With PBE, we obtain for Al2NP in P3m1 a Hill shear modulus of 56.00 GPa, an aggregate Young's modulus Y (VRH) of 142.9 GPa, an elastic tensor component C11 of 175.8 GPa, an elastic tensor component C12 of 70.12 GPa, an elastic tensor component C13 of 58.31 GPa and an elastic tensor component C33 of 236.1 GPa.

With PBE, we obtain for cubic ZnTe a cell volume per atom of 29.5 Å3/atom. When it is measured, the volume is 28.08 Å³/atom (diffraction).

With PBEsol, we obtain for Ni3B in Pnma (+2.4% uniaxial strain along [010]) a cell volume per atom of 9.2 Å3/atom. In the lab, unstrained Ni3B (Pnma) shows a volume of 9.48 Å³/atom (293 K, diffraction).

Calculations on ZnMnSeS in P3m1 (+1.6% biaxial strain in the (0001) plane) with PBE+U yield a magnetic moment of 1.25 μB/atom.

With non-SCC DFTB (tight binding), we obtain for w-BN (+3% biaxial strain in the (0001) plane) a calculated band-gap energy of 7.97 eV. In experiments on unstrained BN (hexagonal, P63/mmc), the band gap is 5.9 eV.

With r2SCAN, we obtain for NiCu7 in C2/m (remark: doubtful: it includes the strain energy of another functional's geometry) an E_f of 0.01 eV atom⁻¹.

With MACE-MPA-0+D3(BJ) (machine-learned potential), we obtain for NaLiNb2O6 in R3 an E_f of -2.63 eV atom⁻¹.

Calculations on hexagonal close-packed Pd (+2% biaxial strain in the (10-10) plane) with PET-OMAD-S (machine-learned potential) yield a cell volume per atom of 14.8 Å3/atom. Experiment gives unstrained Pd (Fm-3m) a volume of 14.71 Å³/atom (diffraction).

Calculations on Pd2GeSi in Pmm2 with PET-OMat-S (machine-learned potential) yield a min. optical phonon freq. at Γ (imag. as negative) of 54.43 cm-1.

Calculations on CoRuNi2 in C2/m with PBE yield a crystallographic density Dx of 9.848 g/cm^3, a mean nearest-neighbour (NN) spacing of 2.525 Å, an a of 8.475 Å, a b lattice parameter of 2.542 Å, a c-axis length of 4.411 Å and a conventional unit-cell parameter β of 100.1 °.

With SevenNet-l3i5 (machine-learned potential), we obtain for antiperovskite Co3SnC in Pm-3m a cell volume per atom of 11.3 Å3/atom.

Calculations on MgCd3Cu2O6 in P3m1 (+0.8% biaxial strain in the (0001) plane) with PBEsol yield a N(E) within ~0.4 eV of EF of 0.301 states/eV per atom, an E(ε) − E(0) of 0.514 meV atom⁻¹ and an average in-plane stress (tensile positive) of 1.014 GPa.

Calculations on MgZnO2 in P-4m2 with GW (G0W0@PBE) yield a calculated direct gap Eg,dir of 3.594 eV. Measurements on MgZnO2 (alloy, P63mc) find a band gap of 4.5 eV (film).

With PBE+D3(BJ), we obtain for ZrSnS2Se2 in P-3m1 an E_f of -0.93 eV atom⁻¹.

Calculations on InSe in Pnnm with PET-OMAD-S (machine-learned potential) yield a θD^el of 187.5 K. In the lab, InSe (hexagonal) shows a Debye temperature of 190 K.

Calculations on Ti3PtSi4 in Pm (-0.75% biaxial strain in the (010) plane) with PET-OMAD-S (machine-learned potential) yield an E(ε) − E(0) of 0.663 meV atom⁻¹ and an average in-plane stress (tensile positive) of -0.469 GPa.